compound & space group & case & method & result & experimental value \\
\hline
GaInBP₃ & P3m1, trigonal & uniaxial strain ∥ [0001]: -2% & GGA-PBEsol & lattice constant a 3.746 Å; lattice constant c 9.182 Å; density 4.291 g/cm³; mean distance to the nearest neighbour 2.188 Å; shortest distance from B to its first shell of neighbours 1.924 Å; longest distance from B to its first shell of neighbours 1.924 Å & - \\
HgMgSe₂ & I4̄2d, tetragonal & uniaxial strain ∥ [001]: +1% & HSE & lattice constant a 6.019 Å; lattice constant c 12.31 Å; density 5.699 g/cm³; mean distance to the nearest neighbour 2.604 Å; shortest distance from Se to its first shell of neighbours 2.580 Å; longest distance from Se to its first shell of neighbours 2.675 Å & - \\
KB₃S₅ & P1, triclinic & uniaxial strain ∥ [010]: +2.4% & HSE & lattice constant a 5.482 Å; lattice constant b 6.203 Å; density 1.968 g/cm³; mean distance to the nearest neighbour 1.984 Å; shortest distance from B to its first shell of neighbours 1.766 Å; longest distance from B to its first shell of neighbours 1.973 Å & - \\
beryllia & F4̄3m, cubic & - & r²SCAN & lattice constant a 3.796 Å; density 3.037 g/cm³; mean distance to the nearest neighbour 1.644 Å; mean distance from O to its 4 nearest neighbours 1.644 Å & BeO (P63mc): density = 3.03 g/cm³ (293 K) \\
Sn₂Ge₃SeTe₄ & R3m, rhombohedral & -1.6% biaxial strain parallel to (112̄0) & r2SCAN+rVV10 & lattice constant a 4.191 Å; lattice constant c 53.60 Å; density 6.309 g/cm³; mean distance to the nearest neighbour 2.848 Å; shortest distance from Sn to its first shell of neighbours 2.811 Å; longest distance from Sn to its first shell of neighbours 3.223 Å & - \\
Cu2GeSSe2 & Cmc21 & -1.2% biaxial strain in the (010) plane & r²SCAN & lattice constant a 11.44 Å; lattice constant b 6.724 Å; lattice constant c 6.273 Å; density 5.365 g/cm³; mean distance to the nearest neighbour 2.291 Å; shortest distance from Se to its first shell of neighbours 2.341 Å & - \\
CdFeCs₂C₆N₆ & Fm3̄m, cubic & - & HSE & lattice constant a 10.78 Å; density 3.130 g/cm³; mean distance to the nearest neighbour 1.618 Å; shortest distance from N to its first shell of neighbours 1.167 Å; longest distance from N to its first shell of neighbours 1.167 Å & - \\
SnLiKS₂ & C2/m, monoclinic & 4 GPa & HSE & lattice constant a 14.20 Å; lattice constant b 3.871 Å; lattice constant c 8.459 Å; density 3.327 g/cm³; mean distance to the nearest neighbour 2.497 Å; shortest distance from K to its first shell of neighbours 3.010 Å & - \\
NiPd₂ & I4/mmm, tetragonal & uniaxial strain ∥ [001]: +3% & r²SCAN & lattice constant a 2.711 Å; lattice constant c 11.19 Å; density 10.96 g/cm³; mean distance to the nearest neighbour 2.597 Å; shortest distance from Pd to its first shell of neighbours 2.597 Å; longest distance from Pd to its first shell of neighbours 2.837 Å & - \\
TiTaRu4Al2 & P4/mmm & - & r²SCAN & lattice constant a 4.314 Å; lattice constant c 6.100 Å; density 10.05 g/cm³; mean distance to the nearest neighbour 2.638 Å & - \\
α-thallium metal & - & - & GGA-PBEsol & lattice constant a 3.491 Å; lattice constant c 5.416 Å; density 11.87 g/cm³; mean distance to the nearest neighbour 3.376 Å & a = 3.45, c = 5.52 Å (α, hexagonal), density = 11.85 g/cm³ (hcp, 298 K) \\
TlO3Br & R3m & - & r²SCAN & lattice constant a 6.137 Å; density 6.209 g/cm³; mean distance to the nearest neighbour 1.921 Å; mean distance from Br to its 3 nearest neighbours 1.667 Å & a = 6.149, c = 8.049 Å (KBrO3 type) \\
TaNbAs4 & P1 & - & r²SCAN & lattice constant a 3.418 Å; lattice constant b 4.986 Å; lattice constant c 7.056 Å; density 8.752 g/cm³; mean distance to the nearest neighbour 2.605 Å; mean distance from As to its 6 nearest neighbours 2.732 Å & - \\
Ba3Sn2O7 & Cmmm & -1% biaxial strain in the (001) plane & r²SCAN & lattice constant a 4.123 Å; lattice constant c 4.083 Å; density 6.824 g/cm³; mean distance to the nearest neighbour 2.250 Å; shortest distance from Ba to its first shell of neighbours 2.820 Å; longest distance from Ba to its first shell of neighbours 2.920 Å & - \\
Ga₂InP₃ & I4̄m2, tetragonal & 4 GPa & r²SCAN & lattice constant a 3.891 Å; lattice constant c 16.65 Å; density 4.574 g/cm³; mean distance to the nearest neighbour 2.365 Å; shortest distance from In to its first shell of neighbours 2.487 Å; longest distance from In to its first shell of neighbours 2.487 Å & - \\
GeSi2 & Imma & at 4 GPa & r²SCAN & lattice constant a 3.844 Å; lattice constant b 11.53 Å; lattice constant c 5.434 Å; density 3.552 g/cm³; mean distance to the nearest neighbour 2.338 Å; shortest distance from Ge to its first shell of neighbours 2.368 Å & - \\
GeF4 & I-43m & at 4 GPa & HSE06+D3 & lattice constant a 5.081 Å; density 3.762 g/cm³; mean distance to the nearest neighbour 1.686 Å; shortest distance from F to its first shell of neighbours 1.686 Å; longest distance from F to its first shell of neighbours 1.686 Å & GeF4 (I-43m) at ambient pressure: a = 5.485 Å (diffraction), density = 3.148 g/cm³ (solid) \\
PtSnS₂TeSe & C2/m, monoclinic & - & r2SCAN+D3(BJ) & lattice constant a 11.86 Å; lattice constant b 7.553 Å; lattice constant c 8.524 Å; density 6.704 g/cm³; mean distance to the nearest neighbour 2.500 Å; β of the conventional cell 130.7 ° & - \\
Sn₄Ni₃ & C2/m, monoclinic & 5 GPa & r²SCAN & lattice constant a 12.01 Å; lattice constant b 4.004 Å; lattice constant c 5.142 Å; density 9.067 g/cm³; mean distance to the nearest neighbour 2.552 Å; shortest distance from Ni to its first shell of neighbours 2.502 Å & Sn4Ni3 (C2/m): a = 12.214, b = 4.06, c = 5.219 Å (diffraction, on the paper's own axes); Sn4Ni3 (C2/m) at ambient pressure: density = 8.64 g/cm³ \\
zinc(II) oxide & I4cm, tetragonal & -4.5% biaxial strain parallel to (110) & r²SCAN & lattice constant a 6.394 Å; lattice constant c 4.969 Å; density 5.341 g/cm³; mean distance to the nearest neighbour 1.878 Å; shortest distance from O to its first shell of neighbours 1.854 Å; longest distance from O to its first shell of neighbours 1.999 Å & unstrained ZnO (P63mc): density = 5.61 g/cm³ (theoretical density) \\
AlB₂N₃ & P6₃mc, hexagonal & 4 GPa & r²SCAN & lattice constant a 2.735 Å; lattice constant c 13.54 Å; density 3.430 g/cm³; mean distance to the nearest neighbour 1.592 Å; shortest distance from Al to its first shell of neighbours 1.755 Å; longest distance from Al to its first shell of neighbours 1.874 Å & - \\
rhombohedral antimony(III) telluride & - & uniaxial strain ∥ [11̄00]: -0.8% & r2SCAN+D3(BJ) & lattice constant a 4.257 Å; lattice constant c 31.05 Å; density 6.372 g/cm³; mean distance to the nearest neighbour 3.023 Å; shortest distance from Te to its first shell of neighbours 2.989 Å; longest distance from Te to its first shell of neighbours 3.161 Å & unstrained Sb2Te3 (R-3m): density = 6.4918 g/cm³ (powder, X-ray density, XRD Rietveld refinement); unstrained Sb2Te3 (rhombohedral layered (R-3m), hexagonal cell): a = 4.264 Å \\
NaSbTe2 & R-3m & - & r²SCAN & lattice constant a 4.403 Å; lattice constant c 22.72 Å; density 5.223 g/cm³; mean distance to the nearest neighbour 3.131 Å & NaSbTe2 (cubic, Fm-3m): density = 5.24 g/cm³ (X-ray density, metastable, quenched) \\
HfMgN₂ & R3̄m, rhombohedral & 7.5 GPa & r²SCAN & lattice constant a 3.140 Å; lattice constant c 15.09 Å; density 8.920 g/cm³; mean distance to the nearest neighbour 2.192 Å; shortest distance from Hf to its first shell of neighbours 2.176 Å; longest distance from Hf to its first shell of neighbours 2.176 Å & - \\